Compound, Symmetry, System, Method, Remark, Result, experimental value
Na2Ga2Se3Te, No. 160, -, PBE+D3(BJ), -, mean density of states in a window of roughly ±0.2 eV centred on EF 0.906 states/eV per atom, -
NbSiC2, Cm, -, SevenNet-0 (machine-learned potential), without LO-TO splitting, highest Γ-point phonon frequency 811 cm^-1, -
siderite (ferrous carbonate), No. 167, -0.8% biaxial strain parallel to (0001), PBEsol, -, (0001) out-of-plane strain 0.973 %, -
BaCuGaP2, No. 119, -, WC, doubtful, mean density of states in a window of roughly ±0.2 eV centred on EF 0.111 states/eV per atom, -
ZrTiN2O, No. 9, -2% biaxial strain parallel to (001), PBE, -, direction-averaged hole mass mh (harmonic mean) 1.670 m_e; strain-induced change in total energy 12.39 meV atom⁻¹; direction-averaged in-plane stress σip (positive for tension) -8.529 GPa, -
ordered Mg0.5Zn0.5O, No. 123, [110] axis strained uniaxially by -1.5%, HSE06@PBE, -, calculated energy band gap 3.53 eV, "Mg0.5Zn0.5O (alloy, P63mc): band gap = 4.5 eV (film)"
alpha-MnTe, P63/mmc, -, PBE, -, unit-cell parameter a 4.108 angstrom; c 6.452 angstrom; mass density 6.430 g/cm3; mean nearest-neighbour distance 2.868 angstrom, "a = 4.143 Å (α, NiAs type, 293 K), density = 6 g/cm³ (hexagonal, 298 K)"
ReO3-type tungstic oxide, -, -0.5% biaxial strain parallel to (001), GW (G0W0 from PBE), -, calculated energy band gap 1.09 eV, "unstrained WO3 (phase not stated): band gap = 2.7 eV (indirect, approximate)"